Hf2Zr3N4 [P-3m1, trigonal] / HISS / calculated E_g 0.0 eV
IrAsTe [Pca21] / r2SCAN0 / calculated E_g 2.4 eV
Tl2GeF6 [P-3m1], (11-20) surface, 8.7 Å film / HSE06 / calculated E_g 5.9 eV
SrCuGaSi2 [I-4m2, tetragonal], (100) slab, 8.5 Å slab / HSE06 / calculated E_g 0.0 eV
Hf2Zn3 [Cmcm, orthorhombic], (001) slab, 6.3 Å slab / PBEsol / calculated E_g 0.0 eV
SrCu3Ge2 [C2/m, monoclinic], (100) slab, 7.1 Å slab / HSE06 / calculated E_g 0.0 eV
α-PbO2-type SnO2 [Pbcn, orthorhombic] / TPSS / calculated E_g 1.6 eV [measured: SnO2 (Pbcn): band gap = 3.74 eV (film, optical transmission)]
Mg4Co3RhSi2 [Amm2, orthorhombic] / HSE06 / calculated E_g 0.0 eV
TaVSi [Pnma, orthorhombic] / HSE06 / calculated E_g 0.0 eV
MoSeTe [P6_3mc, hexagonal], two-dimensional (2D) nanosheet, 1 ML / evGW0@r2SCAN / calculated E_g 2.1 eV
YCu2As2 [P-3m1], (11-20) surface, 4.0 Å film / PBEsol / calculated E_g 0.0 eV
MoFeCo3 [P1, triclinic] / r²SCAN / calculated E_g 0.0 eV
ZrZn3 [P6_3/mmc, hexagonal], (0001) slab, 8.6 Å slab / PBEsol / calculated E_g 0.0 eV
TiAg2Ga [P4/mmm, tetragonal] / HSE06 / calculated E_g 0.0 eV
Cs4RuO4 [I4/m], (001) surface, 11.8 Å film / HSEsol (remark: not the ground state) / calculated E_g 1.9 eV
ZrPd6In [P4/mmm, tetragonal] / HSE06 / calculated E_g 0.0 eV
MoCo2Si3 [R3m, rhombohedral] / HSE06 / calculated E_g 0.7 eV
RbK2Bi [P-6m2, hexagonal], (11-20) slab, 6.2 Å slab / HSE06 / calculated E_g 0.4 eV
Sc3Cu2 [P4/mmm], (110) surface, 9.1 Å film / r2SCAN+D3(BJ)-ATM / calculated E_g 0.0 eV
V5W4Cr [P4/mmm, tetragonal], (110) slab, 4.3 Å slab / HSE06 / calculated E_g 0.0 eV
ordered ZrTe0.25S1.75 [Cm, monoclinic] / HSE06+D3(BJ) / calculated E_g 0.3 eV
Sr2Pd4As3 [I-4m2, tetragonal], (100) slab, 8.5 Å slab / r2SCAN+D3(BJ)-ATM / calculated E_g 0.0 eV
BaNiGe2 [R-3m, rhombohedral], (10-10) slab, 11.7 Å slab / HSE06 / calculated E_g 0.0 eV
TiNi8 [I4/mmm, tetragonal], (100) slab, 7.4 Å slab / r²SCAN / calculated E_g 0.0 eV
Ba2SrS3 [P-3m1, trigonal], (10-10) slab, 11.4 Å slab / AM05 / calculated E_g 1.5 eV
Cd3HgS3Se [Cm, monoclinic], (010) slab, 4.2 Å slab / LDA / calculated E_g 2.3 eV
GdPt2Ge2 [P4/nmm, tetragonal], (100) slab, 6.4 Å slab / HSE06 / calculated E_g 0.0 eV
Ti2Ir3Sn2 [R3m, rhombohedral], (11-20) slab, 6.6 Å slab / BEEF-vdW / calculated E_g 0.0 eV
La3Pt2NiSn3 [P-62m, hexagonal], (10-10) slab, 19.7 Å slab / HSE06 / calculated E_g 0.0 eV
KRb2TiCl6 [R-3, rhombohedral] / HSE06 / calculated E_g 2.8 eV
ZnMoN2 [P6_3mc, hexagonal], (11-20) slab, 5.8 Å slab / HSEsol / calculated E_g 0.5 eV
Cs2HgTe2 [Ibam, orthorhombic] / r²SCAN / calculated E_g 1.8 eV